Computed values

Within PET-OMat-S (machine-learned potential), orthorhombic BeSiN2 (Pna21) is found to have an atomic volume of 8.5 Å3/atom. When it is measured, the volume is 8.36 Å³/atom (diffraction). Within DFT (PBEsol), B2 CoGa (Pm-3m) is found to have an atomic volume of 11.6 Å3/atom. Experiment gives it a volume of 11.92 Å³/atom (diffraction). Within r2SCAN meta-GGA, CaMg2Ag2 (I4/mmm) is found to have an atomic volume of 23.3 Å3/atom. Within PET-OMAD-S (machine-learned potential), InAl3Sb4 (I-42m) is found to have an atomic volume of 30.3 Å3/atom. Within r2SCAN meta-GGA, SrCu (R-3m) (-1% uniaxial strain along [0001]) is found to have an atomic volume of 30.9 Å3/atom. Within r2SCAN+SOC, BaHBrCl (Pm) (at 4 GPa) is found to have an atomic volume of 24.4 Å3/atom. Within MACE-MPA-0 (machine-learned potential), chalcopyrite AgFeSe2 (I-42d) is found to have an atomic volume of 24.0 Å3/atom. InAl3N2As2 (P3m1) was studied in PET-MAD-S 1.6 (machine-learned potential), where its atomic volume equals 17.4 Å3/atom. NbCoSi (P4/nmm) was studied in r2SCAN meta-GGA, where its atomic volume equals 13.4 Å3/atom. ScCu2Au2Sn (Imm2) was studied in HSE06 hybrid DFT, where its atomic volume equals 17.4 Å3/atom. Zr2SSe2Te (Pm) was studied in r2SCAN+D3(BJ), where its atomic volume equals 26.7 Å3/atom. Within r2SCAN meta-GGA, CuHg2InSe4 (Cm) is found to have an atomic volume of 26.9 Å3/atom. Zn2SeS (P-4m2) (1 + 1 superlattice) was studied in r2SCAN+D3(BJ), where its atomic volume equals 20.8 Å3/atom. Within r2SCAN meta-GGA, HfNb5Pd2 (Immm) (-2% biaxial strain in the (100) plane) is found to have an atomic volume of 17.4 Å3/atom. Within SCAN, HfAuMg2 (F-43m) is found to have an atomic volume of 18.7 Å3/atom. YPd2Al (P63/mmc) was studied in r2SCAN meta-GGA, where its atomic volume equals 18.7 Å3/atom.